Crystal, Space group, System, lab value, Method, Cell volume per atom [Å³ per atom]
ordered W0.5Mo0.5Se2, P-6m2, -, -, PBE+rVV10L, 20.8
Ni3Ag3Sn2, Pmm2, -, -, MACE-MPA-0 (machine-learned potential), 16.1
Ti4CN3, Pmmm, under an applied pressure of 3 GPa, -, GFN1-xTB (tight binding), 9.3
In3Ga2BN6, P3m1, at 7.5 GPa, -, GFN1-xTB (tight binding), 12.8
SnPtS3Se, Ima2, -, -, SevenNet-0 (machine-learned potential), 24.0
Sc4Ti3O12, R-3, -, -, r²SCAN+D3(BJ), 10.5
Ti2WSi2Ge4, C2, +0.8% [010] uniaxial strain, -, PBEsol, 14.7
CdZnTe2, P3m1, -1% uniaxial strain along [11-20], -, bond-order (force field), 30.6
Cu3TeS3Cl, R3m, (11-20) plane strained biaxially by +1%, "unstrained Cu3TeS3Cl (R3m): volume 20.34 Å³/atom (293 K, diffraction)", PBE, 20.9
ordered Sn0.5Si1.5GeC, Pmm2, (100) plane strained biaxially by +2.4%, -, PBEsol, 16.8
Ag2YInS4, I-4, -, -, LDA, 24.0
PrFe4Si2, Pnma, -, -, PBE, 15.1
PtAu, R-3m, (0001) plane strained biaxially by -1.6%, -, PBEsol, 15.9
Ni4B3, Pnma, +1.6% biaxial strain in the (010) plane, unstrained Ni4B3 (Pnma): volume 8.36 Å³/atom (diffraction), PBEsol, 8.3
BiSbS3, R3m, -, -, LDA, 22.1
ordered Zn0.75Cd0.25Te, P-43m, -, -, r2SCAN, 30.2